When Cd$_{3}$Zn$_{2}$Se$_{3}$STe in Cm, No. 8 (+2% [010] uniaxial strain) is calculated with rev-vdW-DF2, the computed smallest direct gap is 0.324 eV.
When LiAgTe in F$\bar{4}$3m, No. 216 is calculated with HSE, the computed smallest direct gap is 0.938 eV.
We ran HSE on SiO$_{2}$ in I$\bar{4}$2d, No. 122 ([110] axis strained by +3%, remaining dimensions unchanged) and found that its computed smallest direct gap is 7.434 eV. Experimentally, unstrained SiO2 (P42/mnm) has an optical gap of 8.75 eV (single crystal, 290 K, optical absorption threshold).
When YTlSe$_{2}$ in P6$_{3}$/mmc, No. 194 ((0001) in-plane biaxial strain of +2%) is calculated with TASK, the computed smallest direct gap is 3.231 eV.
We ran DD-r2SCANH on ordered Ga$_{0.8}$Al$_{0.2}$P in I$\bar{4}$m2, No. 119 and found that its computed smallest direct gap is 2.391 eV.
We ran HSEsol on Ti$_{3}$Pt$_{3}$Ge$_{2}$Si in I$\bar{4}$m2, No. 119 and found that its computed smallest direct gap is 1.844 eV.
When Lu$_{3}$ScS$_{8}$ in P1, No. 1 is calculated with rev-vdW-DF2, the computed smallest direct gap is 1.859 eV.
When Sn$_{2}$TaNbO$_{7}$ in Cm, No. 8 ([001] axis strained by +3%, remaining dimensions unchanged) is calculated with r²SCAN, the computed smallest direct gap is 2.274 eV.
When MgS$_{2}$ in Pa$\bar{3}$, No. 205 is calculated with HSE, the computed smallest direct gap is 3.842 eV.
When CaHAs in Pnma, No. 62 is calculated with HSE, the computed smallest direct gap is 1.295 eV.
When AuNCO in Cmcm, No. 63 (lattice fixed to that of AgNCO) is calculated with rev-vdW-DF2 (remark: doubtful: it relaxed to a cell whose proportions differ from the given one's by over 8%), the computed smallest direct gap is 1.184 eV.
When Ba$_{2}$Ga$_{2}$O$_{5}$ in C2/m, No. 12 is calculated with DD-RSH-CAM, the computed smallest direct gap is 5.979 eV.
We ran DD-RSH-CAM on Ag$_{2}$CdGeS$_{4}$ in I$\bar{4}$, No. 82 (+2.25% equibiaxial strain in (001), other strain components zero) and found that its computed smallest direct gap is 2.398 eV. In experiments on unstrained Ag2CdGeS4 (Pna21), the band gap is 2.32 eV (UV/vis/NIR diffuse reflectance).
We ran r2SCAN+SOC on hexagonal Y$_{2}$O$_{3}$ in P$\bar{3}$m1, No. 164 (at p = 8 GPa) and found that its computed smallest direct gap is 5.313 eV. In the lab, Y2O3 (cubic, Ia-3) at ambient pressure shows a band gap of 5.6 eV.
We ran evGW0@r2SCAN on MgBe$_{2}$ZnS$_{4}$ in P$\bar{4}$2m, No. 111 (+2% equibiaxial strain in (001), other strain components zero) and found that its computed smallest direct gap is 5.002 eV.
When ordered Sn$_{0.25}$Si$_{0.75}$ in P$\bar{4}$m2, No. 115 is calculated with HSE12, the computed smallest direct gap is 1.248 eV.
We ran DD-r2SCANH on KNaAu$_{2}$Te$_{2}$ in Amm2, No. 38 and found that its computed smallest direct gap is 3.175 eV.
When ordered AlP$_{0.8}$As$_{0.2}$ in I$\bar{4}$m2, No. 119 ([100] axis strained by -3.6%, remaining dimensions unchanged) is calculated with ωB97X (remark: doubtful: the k-mesh, or the interpolation on it, may be too coarse), the computed smallest direct gap is 7.569 eV.
We ran HSE on Cd$_{3}$HgS$_{3}$Te in P3m1, No. 156 and found that its computed smallest direct gap is 0.249 eV.
We ran HSE on CaMg$_{2}$Bi$_{2}$ in P$\bar{3}$m1, No. 164 ((0001) in-plane biaxial strain of -0.75%) and found that its computed smallest direct gap is 1.183 eV.
We ran RS-DDH+SOC on CaBiS$_{2}$Br in C2/m, No. 12 ((010) in-plane biaxial strain of +3%) and found that its computed smallest direct gap is 2.753 eV.
We ran BLYP on RbTlI$_{2}$O$_{6}$ in Pm, No. 6 and found that its computed smallest direct gap is 2.952 eV.
We ran TM on AcTlSe$_{2}$ in R$\bar{3}$m, No. 166 and found that its computed smallest direct gap is 1.913 eV.
We ran r²SCAN on YAgSe2 in C2/m (+1% biaxial strain in the (010) plane, other dimensions held) and found that its computed smallest direct gap is 2.160 eV.